Task: estimate the GFN1-xTB (tight binding) result for SiGe [P3m1].
Answer: volume 23 Å3/atom

In the lab, Ba3SrTa2O9 (P63/mmc) shows a volume of 16.34 Å³/atom (diffraction).
Task: estimate the SevenNet-l3i5 (machine-learned potential) result for Ba3SrTa2O9 [P-3m1].
Answer: volume 16 Å3/atom